r2SCAN meta-GGA run on BaSc5Ru4 [P4/nmm] finished: cell volume per atom = 23.4 Å^3/atom
r2SCAN+rVV10 run on CuCdZnTe3 [C2/m] finished: cell volume per atom = 28.0 Å^3/atom
r2SCAN meta-GGA run on Sc7Hf12TiMo4N24 [C2] finished: cell volume per atom = 11.2 Å^3/atom
r2SCAN meta-GGA run on KAg(CN)2 [P-31c] finished: cell volume per atom = 22.7 Å^3/atom [measured: volume 23.02 Å³/atom (diffraction)]
r2SCAN meta-GGA run on CsAlTiO4 [Pna21] finished: cell volume per atom = 18.3 Å^3/atom
r2SCAN meta-GGA run on ZrTa2Ga2C2 [P63/mmc] finished: cell volume per atom = 14.9 Å^3/atom
r2SCAN+U run on VB2O4 [C2/c] finished: cell volume per atom = 8.0 Å^3/atom
r2SCAN+rVV10 run on LiHCO3 [P-1] finished: cell volume per atom = 9.5 Å^3/atom
r2SCAN meta-GGA run on Hf3Os4Ga2 [I4/mmm] finished: cell volume per atom = 16.1 Å^3/atom
r2SCAN meta-GGA run on Ba7NiIr8F48 [P1] finished: cell volume per atom = 14.4 Å^3/atom
r2SCAN+rVV10 run on AlGe2As [Pmm2] finished: cell volume per atom = 22.8 Å^3/atom
r2SCANh run on Cu23ZnAs7PoS32 [P1] finished: cell volume per atom = 18.5 Å^3/atom
r2SCAN+U+rVV10 run on Cu2Si2O5 [Ccc2] finished: cell volume per atom = 14.7 Å^3/atom
r2SCAN meta-GGA run on Ac2O3 [P-3m1] finished: cell volume per atom = 18.3 Å^3/atom [measured: volume 18.16 Å³/atom (diffraction)]
r2SCAN+rVV10 run on GaAl2Te3 [C2/m] finished: cell volume per atom = 31.2 Å^3/atom
r2SCAN+rVV10 run on Ag6Be3Sn2MoTe11Br [Cm] finished: cell volume per atom = 29.3 Å^3/atom
r2SCAN+rVV10 run on tetragonal PbTiO3 [P4mm] finished: cell volume per atom = 12.6 Å^3/atom [measured: volume 12.66 Å³/atom (90 K, diffraction)]
r2SCANh run on NiTc2O8 [P-3] finished: cell volume per atom = 15.6 Å^3/atom
r2SCAN meta-GGA run on CaTcSiO5 [C2/c] finished: cell volume per atom = 11.9 Å^3/atom
HSE06 hybrid DFT run on Cu2ThTi2O7 [C2/m] finished: cell volume per atom = 12.5 Å^3/atom
r2SCAN meta-GGA run on Zr2Si2SbTe [P4/nmm] finished: cell volume per atom = 20.7 Å^3/atom
optB86b-vdW run on TlOCl [Pmmn] finished: cell volume per atom = 21.4 Å^3/atom
HSE06 hybrid DFT run on Y2GeO4S [Pbcm] finished: cell volume per atom = 14.5 Å^3/atom
r2SCAN+rVV10 run on Cu2ReBr6 [Pnn2] finished: cell volume per atom = 25.5 Å^3/atom